## w-BN, under uniaxial strain of +2% in the [1-100] direction, other dimensions fixed
GW (G0W0 from PBE) results
calculated smallest direct gap: 10.04 eV
experimental value: BN (hexagonal (layered), P63/mmc): smallest direct gap = 6.42 eV (film, 300 K, photocurrent excitation spectroscopy)

## SnZrSr2O6 (P4/m, #83), ε_biax = +2% in the (001) plane
hybrid DFT (HSE06) results
calculated smallest direct gap: 5.431 eV

## Mg6N2PSb (P4/mmm, #123)
HSE06@PBE results
calculated smallest direct gap: 2.001 eV

## ZnSc2O4 (Fd-3m), -2% biaxial strain in the (001) plane
DFT (PBEsol) results
calculated smallest direct gap: 3.022 eV

## YAgSe2 (P3m1, #156)
HSE06@PBE results
calculated smallest direct gap: 1.988 eV

## ordered W0.5Mo0.5Se2, two-dimensional (2D) nanosheet, at the lattice parameters of WMoS4
DFT (r2SCAN) results
calculated smallest direct gap: 1.572 eV

## ZrAl2PbO6 (I-42m, #121)
DFT (PBE) results
calculated smallest direct gap: 2.845 eV

## HfZrGe2O8 (P2), +2.25% shear strain between [010] and [001]
DFT (PBE) results
calculated smallest direct gap: 3.064 eV

## GaScO3 (Cm, #8)
DFT (PBE) results
calculated smallest direct gap: 2.853 eV

## GeSi2 (P-3m1, #164), biaxially strained by +3.6% in the (0001) plane, cell otherwise fixed
PBE0 results
calculated smallest direct gap: 1.901 eV

## ordered Mg0.5Cd0.5S (R-3m, #166), ε_biax = -1.5% in the (0001) plane
PBE0@PBE results
calculated smallest direct gap: 3.309 eV

## Mg2CaSb2 (P-3m1, #164), at the lattice parameters of CaMg2Bi2
GW (G0W0 from PBE) results
calculated smallest direct gap: 1.951 eV